Calculations on Pb2GaF7 in Fm-3m with HSE06 yield a calculated band gap of 1.19 eV.
With HSE06, we obtain for Be2AlF7 in P21 a calculated band gap of 10.65 eV.
With HSE06, we obtain for formonitrile (HCN) in Imm2 a calculated band gap of 7.81 eV.
With r2SCAN, we obtain for Tl2Ti2O5 in C2/m a calculated band gap of 2.72 eV.
Calculations on Ta6NbAl in Pmn21 with r2SCAN yield a calculated band gap of 0.00 eV.
Calculations on Pt2ZrIn in Fm-3m with r2SCAN yield a calculated band gap of 0.00 eV.
With r2SCAN+D4, we obtain for iodine(I) chloride (ICl) in P21/c a calculated band gap of 1.97 eV.
With HSE06, we obtain for KBiF4 in P21/m a calculated band gap of 6.20 eV.
Calculations on Tl4(BO3)Cl in Amm2 with HSE06 yield a calculated band gap of 2.16 eV.
Calculations on CsKTlAsS3 in P1 with DD-r2SCANH with spin-orbit coupling yield a calculated band gap of 3.47 eV.
With r2SCAN, we obtain for B2 LuIr a calculated band gap of 0.00 eV.
With HSE06, we obtain for GeNF in P213 a calculated band gap of 3.44 eV.
Calculations on KLi2As in Fm-3m with PBE yield a calculated band gap of 1.51 eV.
With HSE06, we obtain for BaPbAlTaO6 in F-43m a calculated band gap of 4.60 eV.
Experimentally, Mg3SbN (Pm-3m) has a smallest direct gap of 1.3 eV (film, 295 K, optical absorption onset). With HSE06, we obtain for Mg3SbN in P63/mmc a calculated band gap of 0.00 eV.
With optB86b-vdW, we obtain for TlGe3TeI5 in P3m1 a calculated band gap of 0.50 eV.
Experimentally, TlBiS2 (R-3m) has a band gap of 0.4 eV. Calculations on thallium bismuth disulfide (TlBiS2) in P-6m2 with optB86b-vdW yield a calculated band gap of 0.49 eV.
With r2SCAN+rVV10, we obtain for Zr5NiBi3 in P63/mcm a calculated band gap of 0.00 eV.
Calculations on Pb2(PF6)F3 in P321 with HSE06 yield a calculated band gap of 6.83 eV.
With r2SCAN, we obtain for BiSbO2S in Cmcm a calculated band gap of 0.92 eV.
With r2SCAN, we obtain for ScZrCu2 in Fm-3m a calculated band gap of 0.00 eV.
With HSE06, we obtain for Cd2OF2 in P-4m2 a calculated band gap of 1.88 eV.
With HSE06, we obtain for CsWO2F3 in Ima2 a calculated band gap of 5.94 eV.
Calculations on NaBF4 in I-42m with HSE06 yield a calculated band gap of 10.39 eV.
In experiments on PbCO3 (Pnma), the band gap is 4.4 eV. Calculations on lead(II) carbonate (PbCO3) in R3m with r2SCAN+rVV10 yield a calculated band gap of 3.88 eV.
With HSE06, we obtain for Cs2SrI4 in I4/mmm a calculated band gap of 3.82 eV.
With HSE06, we obtain for ordered SiI0.5Cl0.5 in P3m1 a calculated band gap of 1.49 eV.
With r2SCAN, we obtain for Li2V8Au3H7 in I-4m2 a calculated band gap of 0.00 eV.
With HSE06, we obtain for Ta2O4IBr in Amm2 a calculated band gap of 1.55 eV.
Calculations on half-Heusler HfIrAs in F-43m with HSE06 yield a calculated band gap of 0.23 eV.
With DD-r2SCANH with spin-orbit coupling, we obtain for TlSr(CO3)F in P-6m2 a calculated band gap of 6.08 eV.
With HSE06, we obtain for AgAl2AsSe2 in I-4m2 a calculated band gap of 1.89 eV.